Computed values

Calculations on interstitial C in ScZrN (P-6m2) with r2SCAN yield a binding energy for single-C insertion of 1.53 eV, a relaxation volume Ω_rel of an interstitial carbon atom of 5.2 Å^3 and a ΔM_tot of the cell on adding one C atom of 0.74 μB. Calculations on double perovskite Ba2YSbO6 (Fm-3m) with an estimate of Ce³⁺'s light (PBEsol ΔSCF and a learned potential's force constants) yield an estimated Ce³⁺ Stokes shift of 0.14 eV and a predicted full width at half maximum of each of the two Ce³⁺ emission sub-bands at 300 K of 173 meV. Calculations on monoclinic In3GaN4 (Cm, No. 8) with the study of doping limits (r2SCAN, against HSE06's band edges) yield an upper limit of the Fermi level under n-type doping, measured down from the CBM of -2.31 eV and a p-type Fermi level limit above E_v of 0.49 eV. With r2SCAN, we obtain for monoclinic BaBeSiO4 (Cm, No. 8) an optical dielectric constant of 2.82, a lowest zone-center optical phonon frequency of 63 cm^-1 and a frequency of the highest optical mode at the Γ point (LO–TO splitting included) of 1062 cm^-1.